Within GGA-PBEsol, Ba2Zn3 [R-3m, rhombohedral] (remark: without LO-TO splitting) is found to have a maximum zone-center phonon frequency (no LO-TO splitting) of 139 cm^-1.

Within r²SCAN, Ga5PAsSb3 [R3m] (-1.6% biaxial strain in the (10-10) plane) (remark: without LO-TO splitting) is found to have a maximum zone-center phonon frequency (no LO-TO splitting) of 357 cm^-1.

Within r²SCAN, wurtzite-derived Zn2PN3 (+1% uniaxial strain along [100]) (remark: without LO-TO splitting) is found to have a maximum zone-center phonon frequency (no LO-TO splitting) of 984 cm^-1.

Within GGA-PBEsol, CaCu2Si [R-3m, rhombohedral] (remark: without LO-TO splitting) is found to have a maximum zone-center phonon frequency (no LO-TO splitting) of 346 cm^-1.

Co2NiAl [P4/mmm, tetragonal] (at 3 GPa) was studied in MACE-MPA-0 (machine-learned potential) (remark: without LO-TO splitting), where its maximum zone-center phonon frequency (no LO-TO splitting) equals 323 cm^-1.

Within MACE-MPA-0 (machine-learned potential), Cd3ZnS3Se [P3m1, trigonal] (remark: without LO-TO splitting) is found to have a maximum zone-center phonon frequency (no LO-TO splitting) of 298 cm^-1.

Within r²SCAN, In3AlP2Sb2 [Cmm2, orthorhombic] (remark: without LO-TO splitting) is found to have a maximum zone-center phonon frequency (no LO-TO splitting) of 362 cm^-1.

Within r²SCAN, ordered Ga0.5Al0.5N [R-3m, rhombohedral] (at 6 GPa) (remark: without LO-TO splitting) is found to have a maximum zone-center phonon frequency (no LO-TO splitting) of 806 cm^-1.

Within SevenNet-l3i5+D3(BJ) (machine-learned potential), calcium indium oxide [Cmcm, orthorhombic] (+1.5% biaxial strain in the (100) plane, other dimensions held) (remark: without LO-TO splitting) is found to have a maximum zone-center phonon frequency (no LO-TO splitting) of 576 cm^-1.

LaCu2BiO2S2 [P4mm, tetragonal] was studied in GGA-PBEsol (remark: without LO-TO splitting), where its maximum zone-center phonon frequency (no LO-TO splitting) equals 447 cm^-1.

Within GGA-PBEsol, Ge2BiSbTe5 [Cm, monoclinic] (remark: without LO-TO splitting) is found to have a maximum zone-center phonon frequency (no LO-TO splitting) of 162 cm^-1.

Experimentally, ZrGeO4 (I41/a) at ambient pressure has a highest zone-centre phonon of 802 cm⁻¹ (powder, Raman spectroscopy). ZrGeO4 [Cmmm] (at 2 GPa) was studied in GGA-PBEsol (remark: without LO-TO splitting), where its maximum zone-center phonon frequency (no LO-TO splitting) equals 792 cm^-1.

Within MACE-MPA-0 (machine-learned potential), FeRhCoSi [F-43m, cubic] (remark: without LO-TO splitting) is found to have a maximum zone-center phonon frequency (no LO-TO splitting) of 276 cm^-1.

Within GGA-PBEsol, SrCaZnS3 [C2/c, monoclinic] (remark: without LO-TO splitting) is found to have a maximum zone-center phonon frequency (no LO-TO splitting) of 300 cm^-1.

Within SevenNet-l3i5 (machine-learned potential), strontium metaborate [Cccm, orthorhombic] (remark: without LO-TO splitting) is found to have a maximum zone-center phonon frequency (no LO-TO splitting) of 1145 cm^-1.

Within PET-OMat-S+D3(BJ) (machine-learned potential), Sb2SSeTe [P21/m, monoclinic] (remark: without LO-TO splitting) is found to have a maximum zone-center phonon frequency (no LO-TO splitting) of 245 cm^-1.

B2 PdCu [Pm-3m, cubic] (-1% biaxial strain in the (111) plane) was studied in GGA-PBEsol (remark: without LO-TO splitting), where its maximum zone-center phonon frequency (no LO-TO splitting) equals 235 cm^-1.

calcium tin oxide [R-3, rhombohedral] (-3% uniaxial strain along [11-20], other dimensions held) was studied in HSE (remark: without LO-TO splitting), where its maximum zone-center phonon frequency (no LO-TO splitting) equals 657 cm^-1.

Within GGA-PBEsol, CoPtGe2Si2 [R-3m, rhombohedral] (remark: without LO-TO splitting) is found to have a maximum zone-center phonon frequency (no LO-TO splitting) of 317 cm^-1.

Within r²SCAN, CaInFeF6 [P3m1] (remark: without LO-TO splitting) is found to have a maximum zone-center phonon frequency (no LO-TO splitting) of 520 cm^-1.

Within GGA-PBEsol, LiCd2InSe2S2 [Fmm2, orthorhombic] (remark: without LO-TO splitting) is found to have a maximum zone-center phonon frequency (no LO-TO splitting) of 352 cm^-1.

Within PET-MAD-S 1.6 (machine-learned potential), In2Al2P3As [P-4m2, tetragonal] (-1.5% uniaxial strain along [110]) (remark: without LO-TO splitting) is found to have a maximum zone-center phonon frequency (no LO-TO splitting) of 424 cm^-1.

Within Stillinger-Weber (force field), HgCd3SeTe3 [P3m1, trigonal] (remark: without LO-TO splitting) is found to have a maximum zone-center phonon frequency (no LO-TO splitting) of 236 cm^-1.

When unstrained TaP (I41md) is measured, the highest zone-centre phonon is 411 cm⁻¹ (single crystal, Raman at room temperature). Within GGA-PBEsol, TaP [I41md] (-2.4% uniaxial strain along [110], other dimensions held) (remark: without LO-TO splitting) is found to have a maximum zone-center phonon frequency (no LO-TO splitting) of 420 cm^-1.

PbLaLiSeTe2 [Cmcm, orthorhombic] was studied in r²SCAN (remark: without LO-TO splitting), where its maximum zone-center phonon frequency (no LO-TO splitting) equals 344 cm^-1.

Within PET-OMat-S (machine-learned potential), VRh [P2/m, monoclinic] (+2% biaxial strain in the (001) plane) (remark: without LO-TO splitting) is found to have a maximum zone-center phonon frequency (no LO-TO splitting) of 279 cm^-1.

Within PET-MAD-S 1.6 (machine-learned potential), Sc2LiGa3 [P3m1] (remark: without LO-TO splitting) is found to have a maximum zone-center phonon frequency (no LO-TO splitting) of 481 cm^-1.

WMo5 [C2/m, monoclinic] was studied in GGA-PBEsol (remark: without LO-TO splitting), where its maximum zone-center phonon frequency (no LO-TO splitting) equals 269 cm^-1.

Within GGA-PBEsol, Li2AlGaI8 [C2, monoclinic] (+1.5% uniaxial strain along [001], other dimensions held) (remark: without LO-TO splitting) is found to have a maximum zone-center phonon frequency (no LO-TO splitting) of 337 cm^-1.

Within PET-MAD-S 1.6 (machine-learned potential), InB3As2Sb2 [P-4m2, tetragonal] (on the lattice of InB3P2Sb2) (remark: without LO-TO splitting) is found to have a maximum zone-center phonon frequency (no LO-TO splitting) of 679 cm^-1.

Within GGA-PBEsol, VPd2Au [P4/mmm, tetragonal] (+0.75% uniaxial strain along [100]) (remark: without LO-TO splitting) is found to have a maximum zone-center phonon frequency (no LO-TO splitting) of 277 cm^-1.

Within rigid-ion Morse (force field), Ba2Sc2O5 [P4/mmm] (at 6 GPa) (remark: without LO-TO splitting) is found to have a maximum zone-center phonon frequency (no LO-TO splitting) of 908 cm^-1.